Calculated properties

Rb2LiAuH6 [I4/mmm], +1% uniaxial strain along [100] | GLLB-SC (remark: doubtful) | electron effective mass 1.27 m0
Na2ZnBr4 [Cmmm], +1% biaxial strain in the (001) plane | HSE | electron effective mass 0.38 m0
trigonal At2Mg [P-3m1, No. 164] | rev-vdW-DF2 | electron effective mass 0.14 m0
Cs4RbCuO2Se [P4/mmm] | GGA-PBEsol | electron effective mass 0.46 m0
MgNa2SnS4 [I-4], on the lattice of MgNa2SnSe4 | DFT-LDA | electron effective mass 0.29 m0
C10H10Br6IN2P [C2/m] | r2SCAN+D3(BJ) | electron effective mass 0.79 m0
tetragonal Ba4Se10Zr3 [I4/mmm, No. 139] | r²SCAN | electron effective mass 0.25 m0
tetragonal LiS2TlZn [I-4m2, No. 119] | AM05 | electron effective mass 0.28 m0
Cd4HfSiO8 [P2/m] | LAK | electron effective mass 0.26 m0
orthorhombic ordered Al0.625Ga0.375As [Pmm2, No. 25] | GGA-PBEsol | electron effective mass 0.10 m0
triclinic C14H12N2S4 [P-1, No. 2], at 2 GPa | r2SCAN+rVV10 (remark: doubtful) | electron effective mass 1.87 m0
tetragonal AgBa2GaO4 [P4/mmm, No. 123] | r²SCAN | electron effective mass 0.27 m0
orthorhombic lutetium(III) sulfide [Pnma, No. 62], +1% uniaxial strain along [001] | r²SCAN | electron effective mass 0.44 m0
orthorhombic C6H2Br2N2O [P212121, No. 19], at 3 GPa | SOGGA11 (remark: doubtful) | electron effective mass 4.71 m0
hexagonal gallium(III) phosphide | GGA-PBEsol | electron effective mass 0.18 m0 [experiment: GaP (F-43m): electron mass = 0.25 m_e (n-type, cyclotron mass, B along [100], pulsed-field cyclotron resonance)]
ZrHfSnS6 [P3m1] | DFT-LDA | electron effective mass 0.48 m0
SrTiO3 [Amm2], on the lattice of BaTiO3 | MGGAC | electron effective mass 0.86 m0 [experiment: SrTiO3 (Pm-3m): electron mass = 1.8 mₑ (roughly, a density-of-states mass, at light doping, below 9 K, from the electronic specific heat, on Nb-doped single crystals)]
monoclinic B2BaNa2O6Sr [Cm, No. 8] | r²SCAN | electron effective mass 0.55 m0
monoclinic Cl4Cu4I2KRb [Pm, No. 6], +3% biaxial strain in the (100) plane | HSE | electron effective mass 0.37 m0
tetragonal AlLiMg2Te4 [I-42m, No. 121] | GGA-PBEsol | electron effective mass 0.22 m0
monoclinic As2Sb2Se3Te3 [P2/m, No. 10] | HSE06+D3(BJ) (remark: doubtful) | electron effective mass 0.12 m0
trigonal CaMnNa2O8P2 [P-3m1, No. 164] | HLE16 | electron effective mass 2.33 m0
Ag3AuHg2O8 [P-1], -2% uniaxial strain along [100] | r²SCAN (remark: doubtful) | electron effective mass 1.79 m0
monoclinic C3H3BrN2S3 [P21/m, No. 11], -1.5% biaxial strain in the (001) plane, other dimensions held | r2SCAN+D3(BJ) (remark: doubtful) | electron effective mass 3.39 m0